Calculated properties

rhombohedral Ga3Al2P3As2 [R3m, #160] | HSEsol | computed electronic band gap 1.8 eV
cubic Sc3WO [Pm-3m, #221], on the lattice of Sc3NbO | r2SCAN+D3(BJ) | computed electronic band gap 0.0 eV
monoclinic Mo3S3Se2Te [Cm, #8], +0.75% biaxial strain in the (001) plane | SCAN0 | computed electronic band gap 2.0 eV
trigonal Mo4S3Se2Te3 [P3m1, #156] | SCAN (remark: doubtful: the gap is so narrow that the bands may be crossed or inverted) | computed electronic band gap 0.1 eV
tetragonal PtV2Si2 [P4/mbm, #127] | DFT-HSE06 | computed electronic band gap 0.0 eV
monoclinic CuBS2 [P21, #4] | DFT-HSE06 | computed electronic band gap 1.8 eV [experiment: CuBS2 (I-42d): optical gap = 3.61 eV (at an unstated temperature, by diffuse reflectance, on a powder)]
tetragonal NaAlI4 [I-4, #82] | DFT-PBEsol | computed electronic band gap 3.7 eV
rhombohedral Cd3Mg2STe4 [R3m, #160] | r2SCANh | computed electronic band gap 1.4 eV